First-principles data

formula  symmetry  system  functional  remark  result  observed
C₁₅H₁₂FN₃O  P2₁  -  r2SCAN+rVV10  -  occupation n_2p per C atom 2.8; occupied C 2p band center relative to the valence band maximum -4.91 eV; occupation n_1s per H atom 0.7; occupied H 1s band center relative to the valence band maximum -5.62 eV; occupation n_2p per O atom 4.6; occupied O 2p band center relative to the valence band maximum -3.38 eV  -
CaLa4Al5  P4/mmm  -  DFT-r2SCAN  -  ρλ product along the least favorable axis 38.4 ×10⁻¹⁶ Ω m²  -
Y₃Pd₂Zn₇  R3̄m  -  DFT-r2SCAN  -  nearest-neighbour bond length d(Pd–Zn) 2.61 Å; nearest-neighbour Zn–Zn distance 2.65 Å; nearest-neighbour bond length d(Y–Pd) 3.08 Å; nearest-neighbour bond length d(Y–Zn) 3.11 Å  -
Li2MoBr6  R-3  -  r2SCAN+U+rVV10  -  effective mass of conduction electrons within the a–b plane 1.3 m0; me* along c 0.97 m0  -
ScMn6GaSn5  P-6m2  -  DFT-r2SCAN  -  occupation n_4p per Ga atom 2.7; band center ε_4p − EF of occupied Ga states -3.06 eV; occupation n_5s per Sn atom 1.5; band center ε_5s − EF of occupied Sn states -7.67 eV; occupation n_5p per Sn atom 3.0; band center ε_5p − EF of occupied Sn states -3.31 eV  -
ordered CoSb₀.₅As₀.₅  Pmmn  -  DFT-r2SCAN  -  N(EF) 0.50 per eV per atom  -
Ta₄VRu₃  Pmmm  -  DFT-r2SCAN  -  elastic modulus c44 143 GPa; elastic modulus c55 89.3 GPa; elastic modulus c66 86.4 GPa  -
Li₃Pu₂HfSe₆  C2/m  -  DFT-r2SCAN  -  net magnetization 0.92 Bohr magnetons per atom  -
antiperovskite Co₃CuN  -  -  DFT-r2SCAN  metallic, and in good metals electrons carry most of the heat  electronic thermal conductivity at 300 K from the Wiedemann–Franz law (PBEsol) 16 W/(m·K); bulk-to-shear modulus ratio 2.14; speed of longitudinal sound waves 6.53 km s⁻¹; shear-wave speed cs 3.50 km s⁻¹; average elastic wave velocity vm 3.91 km s⁻¹; Debye characteristic temperature 535 K; glass limit of κ_lat 1.6 W/(m·K)  -
Ca2Rh3ZnGe4  P-4m2  -  DFT-r2SCAN  -  heat of formation -0.63 eV atom⁻¹  -
Li₂SrPaF₈  I4̄  -  DFT-HSE06  -  computed direct gap Eg^dir 3.37 eV  -
RbAuNpTe3  Cmcm  -  r2SCAN+rVV10  -  a-axis hole effective mass 0.52 m0; mh* (∥ c) 2.7 m0  -
AuIn₃O₆  P1̄  -  DFT-r2SCAN  -  bulk modulus K 171 GPa  -
Tl3Hg2ZnF9  P-3m1  -  DFT-r2SCAN  -  energy above hull (E_hull) 23 meV per atom; atomisation energy per atom 3.03 eV atom⁻¹; ρ_calc 8.27 g/cc; formation energy E_f calculated with spin–orbit coupling (SOC) -1.882 eV atom⁻¹  -
Pd₂Cu₂Ag₂Au  C2/m  -  DFT-r2SCAN  -  occupation n_5d per Au atom 9.8; band center ε_5d − EF of occupied Au states -4.60 eV  -
Ni₄Rh₅  I4/mmm  -  DFT-r2SCAN  -  mean Ni Bader volume 10.6 Å^3; mean Rh Bader volume 14.2 Å^3  -
CsLiUI₆  P3̄1c  -  r2SCAN+U  -  average partial charge on cesium by Bader partitioning 0.87 e; average partial charge on lithium by Bader partitioning 0.91 e; average partial charge on uranium by Bader partitioning 2.05 e; average partial charge on iodine by Bader partitioning -0.64 e  -
Ag3MnS4  I-42m  -  DFT-HSE06  -  computed Eg 0.00 eV  -
Zr₄CoP  P4/mcc  -  DFT-r2SCAN  -  net magnetization 0.01 Bohr magnetons per atom  -
LaBN₂  R3̄c  -  DFT-r2SCAN  -  volume per atom 13.0 Å^3/atom  LaBN2 (P-1): volume 12.64 Å³/atom (diffraction)
NiPd2Cu6  C2/m  -  DFT-r2SCAN  -  d ln M/d ln V 2.74; hydrostatic bulk modulus 171 GPa  -
Nb₅Mo₄  I4/mmm  -  DFT-r2SCAN  -  bare plasma frequency ωpl 6.73 eV; root-mean-square Fermi velocity 6.99 ×10⁵ m/s; electrical resistivity times electron MFP 8.07 ×10⁻¹⁶ Ω m²; minimum plasma frequency 6.19 eV; maximum plasma energy ħω_p 7.69 eV; product of resistivity and electron mean free path along the most favourable axis 6.21 ×10⁻¹⁶ Ω m²  -
Al₄SnSe₇  Pc  -  r2SCAN+rVV10  -  elastic modulus c44 16.7 GPa; elastic modulus c55 11.0 GPa; elastic modulus c66 13.9 GPa; elastic modulus c15 -0.1 GPa; elastic modulus c25 -0.5 GPa; elastic modulus c35 -4.0 GPa  -
CsCu3Sc2S5  Cmcm  -  DFT-r2SCAN  -  energy spacing of the two uppermost valence bands 0.01 eV  -
Cs₃CmF₆  P2₁/c  -  DFT-r2SCAN  -  nearest-neighbour distance d(Cm–F) 2.28 Å; nearest-neighbour bond length d(Cs–F) 2.90 Å  -
Rb₂VI₅  Cm  -  r2SCAN+U+rVV10  -  volume per atom 44.7 Å^3/atom  -
ordered Hf₀.₅Ti₀.₅CuSn₂  P4mm  Sn-119 Mossbauer data  DFT-r2SCAN  -  average Mössbauer isomer shift (IS) referenced to CaSnO₃ or SnO₂ 1.86 mm/s  -
In₄GaSn  P4/mmm  -  DFT-r2SCAN  -  occupation n_5s per In atom 1.3; band center ε_5s − EF of occupied In states -4.54 eV; occupation n_5p per In atom 1.7; band center ε_5p − EF of occupied In states -3.86 eV; occupation n_4s per Ga atom 1.4; band center ε_4s − EF of occupied Ga states -5.03 eV  -
PbTaSbO₆  P3̄1c  -  DFT-r2SCAN  -  computed min. direct gap (incl. SOC) 2.15 eV  -
Pd₇GaAs₂Te₂  I4/mmm  -  DFT-r2SCAN  -  N(EF) 0.29 per eV per atom  -
Cs₂NaBiCl₆ (cesium sodium bismuth chloride)  R3̄  -  r2SCAN+rVV10  -  computed Eg 4.19 eV  Cs2NaBiCl6 (Fm-3m): optical gap 3.42 eV (UV-vis absorption)
CuSc5Te8  F-43m  -  r2SCAN+rVV10  -  mean Cu Bader volume 17.6 Å^3; mean Sc Bader volume 12.2 Å^3; mean Te Bader volume 43.1 Å^3  -